Computed values

manganese gallium aluminum silicide (Mn₂GaAl₂Si) in P4mm; GGA-PBE; atomic volume 14 Å3/atom
tantalum niobium tungsten carbide (TaNbWC₃) in P3m1; MACE-MPA-0 (machine-learned potential); atomic volume 11 Å3/atom
indium monosulfide, 2D form, +1.6% uniaxial strain in its plane, at right angles to a shortest lattice vector; GGA-PBE; average nearest-neighbor distance ⟨dNN⟩ 2.549 Å; thickness d from the bottommost to the topmost atom 5.155 Å; minimum first-shell distance around S 2.549 Å; largest S–ligand distance in the first coordination shell 2.559 Å; resulting in-plane strain in the transverse direction -0.429 %
Mn₂CoNi intermetallic in P4/mmm, +3.6% shear strain between [100] and [001]; GGA-PBEsol; average nearest-neighbor distance ⟨dNN⟩ 2.429 Å; minimum first-shell distance around Ni 2.448 Å; largest Ni–ligand distance in the first coordination shell 2.507 Å
ordered Sc₀.₅Ga₀.₅N in R-3m, on the lattice of ScInN2; PBE0; calculated electronic band gap 2.5 eV
Bi₂Sb₂Se₃Te₃ in R3m, -1% biaxial strain in the (0001) plane; PBE+D4; atomic volume 30 Å3/atom
hafnium tin oxide (Hf₂SnO₆) in I4/mmm; GGA-PBEsol; atomic volume 11 Å3/atom
cubic germanium telluride; GGA-PBEsol; atomic volume 26 Å3/atom [experimental value: volume 26.81 Å³/atom (diffraction)]
VTaNbC3 in C2/m, C2/m order with 56% unlike pairs; AM05; near-Fermi-level density of states (DOS, window half-width ≈ 0.4 eV) 0.429 states/eV per atom
indium gallium aluminum phosphide (In₂GaAlP₄) in Cm; r²SCAN; minimum first-shell distance around Ga 2.373 Å; largest Ga–ligand distance in the first coordination shell 2.395 Å
Mn₅Co₄Pd intermetallic in P4/mmm; revTPSS; total magnetic moment per atom 2.1 μB/atom
Ga₂AlP₂Sb in P3m1, on the lattice of Ga2AlP2As; GGA-PBEsol; average nearest-neighbor distance ⟨dNN⟩ 2.338 Å; avg. NN distance at the Sb site (4 neighbors) 2.509 Å
4H-SiC in P63mc, +2.4% biaxial strain in the (0001) plane, other dimensions held; EDIP (force field); ΔE vs. the undeformed cell 20.82 meV/atom; mean in-plane normal stress in the tension-positive convention 13.01 GPa
tungsten iron cobalt phosphide (WFeCo₂P₂) in Pmc2₁, -4.5% biaxial strain in the (001) plane; MACE-MPA-0 (machine-learned potential); atomic volume 11 Å3/atom
zinc-blende copper(I) bromide, +1% biaxial strain in the (111) plane; GFN1-xTB (tight binding); atomic volume 25 Å3/atom [experimental value: unstrained CuBr (F-43m): volume 23.09 Å³/atom (diffraction)]
cadmium ferrite in I4₁/amd, -1% biaxial strain in the (001) plane; GGA-PBE; total magnetic moment per atom 0.0 μB/atom
yttrium silver oxide (YAgO₂) in P6₃/mmc, +2.4% biaxial strain in the (0001) plane; GGA-PBE; atomic volume 17 Å3/atom
ordered CdS₀.₅Te₀.₅ in P3m1; PBE+D3; incompressibility 46 GPa
NiAg₃ intermetallic in Pm-3m, on the lattice of PtAg3; AM05; total magnetic moment per atom 0.0 μB/atom
CaMg₁₄Nb intermetallic in P-6m2; GGA-PBEsol; unit-cell parameter a 6.419 Å; lattice constant c 10.17 Å; density 2.165 g/cm^3; average nearest-neighbor distance ⟨dNN⟩ 3.060 Å; minimum first-shell distance around Ca 3.210 Å; largest Ca–ligand distance in the first coordination shell 3.243 Å
Zn₆S₃SeTe₂ in Pmm2; MACE-MPA-0 (machine-learned potential) (remark: without LO-TO splitting); highest optical phonon frequency at Γ 274 cm⁻¹
ordered In₁.₅Al₀.₅O₃ in R3; mBJ; CBM effective mass 0.30 m_0
tantalum vanadium sulfide (TaVS₅) in Pm; GGA-PBE; average distance from the S site to the atoms in its nearest-neighbour shell 2.383 Å
Mn3IrN in P-4m2, -0.8% uniaxial strain along [100]; SevenNet-l3i5 (machine-learned potential) (remark: doubtful); ΔE vs. the undeformed cell 0.530 meV/atom; σ (uniaxial, tension positive) -1.740 GPa
wurtzite cadmium sulfide; GGA-PBEsol; lowest zone-center optical phonon frequency (negative if imaginary) 44.08 cm⁻¹
ruthenium germanide (RuGe) in Pm-3m; DFT-LDA; atomic volume 13 Å3/atom
ordered Mo₀.₇₅W₀.₂₅S₂ in Imm2, +1% uniaxial strain along [100]; r²SCAN; calculated electronic band gap 0.9 eV
ordered Sn₀.₅Si₀.₅O₂ in C2, -0.8% uniaxial strain along [010]; GGA-PBEsol (remark: doubtful); hole effective mass mh* harmonically averaged over directions 6.364 m_0
cubic Laves phase lanthanum dialuminide, at 1.5 GPa; r²SCAN (remark: without LO-TO splitting); highest optical phonon frequency at Γ 326 cm⁻¹
ordered PtGe₀.₅Si₀.₅ in P2₁/m; GGA-PBEsol; formation energy -0.6 eV/atom
Pb₆S₅Se in Amm2, at 1 GPa; GGA-PBEsol; unit-cell parameter a 12.77 Å; lattice parameter b 4.089 Å; lattice constant c 11.47 Å; density 8.225 g/cm^3; average nearest-neighbor distance ⟨dNN⟩ 2.709 Å; avg. NN distance at the Pb site (5 neighbors) 2.906 Å
TaMoSe3Te in P3m1; PBE+D3(BJ); formation energy -0.6 eV/atom